MnSn2 (manganese distannide) (space group I4/mcm, tetragonal) | SCAN | μ_spin(Mn): 3.54 μB; vs experimental value: ordered moment 2.33 μB (for Mn, neutron diffraction)
SrMgF4 (strontium magnesium tetrafluoride) (space group P21, monoclinic), structure from r2SCAN relaxation | CAM-B3LYP | theoretical direct band gap: 12.31 eV
CsYTe3O8 (space group R-3, rhombohedral) | HSE06, corrected for spin-orbit coupling | ΔEf: -1.67 eV/atom
Na2Ti2Sb2O (space group I4/mmm, tetragonal) | r²SCAN+rVV10, corrected for spin-orbit coupling | ΔEf: -1.26 eV/atom